First-principles data

compound & symmetry & experimental value & method & volume [Å3/atom] \\
\hline
Ti2CrCN2 & Immm, no. 71 & - & r2SCAN & 9.5 \\
YZrSb & I4/mmm, no. 139 & - & PET-OMat-S (machine-learned potential) & 25.4 \\
MgZnO2 & P-4m2, no. 115 & - & HSE06 & 11.9 \\
IrRhCoAl3 & P4mm & - & PET-OMat-S (machine-learned potential) & 13.0 \\
NbS2F2 & P-1 & - & r2SCAN+D3(BJ) & 16.6 \\
Cd4Te3Se & Cm & - & r2SCAN & 33.6 \\
Mo4CdGeC2 & Amm2, no. 38 & - & r2SCAN & 13.9 \\
CuZnGaS3 & Cm, no. 8 & - & r2SCAN & 19.0 \\
Bi2Se2Te & C2/m, no. 12 & Bi2Se2Te (R-3m): volume 29.43 Å³/atom (diffraction) & rev-vdW-DF2 & 30.9 \\
Al6AsP5 & R3, no. 146 & - & MS2 & 20.9 \\
Mg4STe3 & Cm & - & PBEsol & 30.4 \\
neptunium tribromide & P6_3/m, no. 176 & volume 29.73 Å³/atom (diffraction) & PBEsol & 28.6 \\